revPBE predicts that magnesium aluminate spinel (remark: without LO-TO splitting) has a highest optical phonon frequency at Γ of 723 cm^-1. In the lab, MgAl2O4 (Fd-3m) shows a highest zone-centre phonon of 768 cm⁻¹ (cubic spinel, single crystal, confocal Raman).
revPBE+D3 gives geikielite (magnesium titanate) (remark: without LO-TO splitting) a highest optical phonon frequency at Γ of 711 cm^-1. In the lab, MgTiO3 (R-3) shows a highest zone-centre phonon of 714 cm⁻¹ (powder, 293 K, Raman spectroscopy).
PET-OMAD, harmonic, on a structure that the potential relaxed and DFT didn't gives gahnite (zinc aluminate) (remark: without LO-TO splitting) a highest optical phonon frequency at Γ of 746 cm^-1. When it is measured, the highest zone-centre phonon is 758 cm⁻¹ (single crystal, Raman).
revPBE predicts that alpha-potassium bifluoride (#140) (remark: without LO-TO splitting) has a highest optical phonon frequency at Γ of 1344 cm^-1. When KHF2 (I4/mcm) is measured, the highest zone-centre phonon is 1450 cm⁻¹ (infrared absorption between 90 and 293 K).